AlBO3 (No. 12) by r2SCAN → atomic volume 7.7 A^3/atom [measured: AlBO3 (R-3c): volume = 7.91 Å³/atom (diffraction)]
CsBiBr6 (No. 148) by HSE06 → theoretical smallest direct band-gap energy E_g,dir 1.03 eV
CsTiF4 (Cmcm) by r2SCAN → total magnetic moment per atom 0.00 Bohr magnetons per atom
Mn5O8 (No. 12) by PBE → theoretical energy band gap 0.00 eV
AlCrO4H2 (P-3m1) by r²SCAN+rVV10 → calculated density 3.78 g cm⁻³, formation energy with respect to competing phases 39 meV per atom, atomisation energy per atom 5.17 eV atom⁻¹
CuGeTeCl (P3m1) by r2SCAN → formation energy per atom -0.29 eV atom⁻¹
AuCl (No. 141) by HSE06 → theoretical smallest direct band-gap energy E_g,dir 2.32 eV
KMnAsO4 (R-3) by r2SCAN → formation energy per atom -1.83 eV atom⁻¹
WCo5P3 (No. 38) by r2SCAN → max. atomic moment 1.16 μ_B, magnetisation μ_0M 0.42 T, spin polarization ratio at the Fermi energy (absolute value) 60 %, min(E_non-FM) − E_FM 4 meV per magnetic atom
Li2TlBi (No. 225) by PBE → total magnetic moment per atom 0.00 Bohr magnetons per atom
ZrTeI (R-3m) by r²SCAN+rVV10 → calculated density 6.13 g cm⁻³, atomisation energy per atom 4.30 eV atom⁻¹, DOS(E_F) 0.68 per eV per atom
α-RbAlF4 (No. 127) by HSE06 → total magnetic moment per atom 0.00 Bohr magnetons per atom
La2MgHfO6 (I4/m) by PBE → theoretical smallest direct band-gap energy E_g,dir 3.49 eV
K3YCl6 (Fm-3m) by r²SCAN0 → formation energy per atom -2.40 eV atom⁻¹
TeOF2 (No. 62) by r²SCAN+rVV10 → calculated density 5.48 g cm⁻³, formation energy with respect to competing phases 17 meV per atom, atomisation energy per atom 3.63 eV atom⁻¹
LiBF4 (No. 1) by PBE0 → formation energy per atom -3.12 eV atom⁻¹ [measured: LiBF4 (P3121): formation enthalpy = -1876 kJ/mol (298 K)]
Ni11Be9 (No. 12) by r2SCAN → formation energy per atom -0.39 eV atom⁻¹
V3Re3Si2B (No. 189) by r2SCAN → calculated density 11.46 g cm⁻³, atomisation energy per atom 6.35 eV atom⁻¹, DOS(E_F) 0.48 per eV per atom
SrAg2MnV2O8 (No. 15) by r²SCAN+U (remark: the magnetic order is undecided) → total magnetic moment per atom 0.36 Bohr magnetons per atom
Rb2OsNbO6 (No. 186), element: Os by PBEsol+U+V → mean U_LR 4.34 eV, mean linear-response V (metal–ligand) 1.15 eV, d-projected weight at the valence-band maximum (VBM) within PBEsol+U+V 29 %
K4Au3 (No. 220) by PBE → atomic volume 36.9 A^3/atom
Cs2NiFeO4 (No. 5) by r²SCAN+U → atomic volume 18.1 A^3/atom
hexagonal MnSb by r2SCAN → max. atomic moment 3.88 μ_B, magnetisation μ_0M 1.00 T, spin polarization ratio at the Fermi energy (absolute value) 4 %, min(E_non-FM) − E_FM 80 meV per magnetic atom [measured: ordered moment = 3.3 μB (NiAs type, powder, for Mn, 293 K, magnetic form factor extrapolated to zero scattering vector, neutron diffraction), saturation magnetisation = 0.892 T (298 K)]
Sc2FeIr5B2 (No. 127) by PBE → atomic volume 13.5 A^3/atom [measured: volume = 13.30 Å³/atom (diffraction)]
La2TeI2 (No. 166) by vdW-DF3-opt2 → calculated density 5.79 g cm⁻³, formation energy with respect to competing phases 3 meV per atom, DOS(E_F) 0.55 per eV per atom
Na2GeTeO6 (R3) by r²SCAN+rVV10 → K_0 99 GPa
AgAuBr2 (No. 12) by r²SCAN+rVV10 → total magnetic moment per atom 0.00 Bohr magnetons per atom
K2FeAuBr6 (No. 2) by r²SCAN+rVV10 → calculated density 4.66 g cm⁻³, formation energy with respect to competing phases 76 meV per atom, atomisation energy per atom 3.00 eV atom⁻¹
KCrO2 (Fd-3m) by r2SCAN → formation energy per atom -1.98 eV atom⁻¹
Sr2Mn2O5 (Pbam) by r²SCAN+U → theoretical smallest direct band-gap energy E_g,dir 1.97 eV
LiTiCl3 (No. 22) by r²SCAN+U+rVV10 → calculated density 2.63 g cm⁻³
LiYPtSn (No. 216) by PBE → atomic volume 19.1 A^3/atom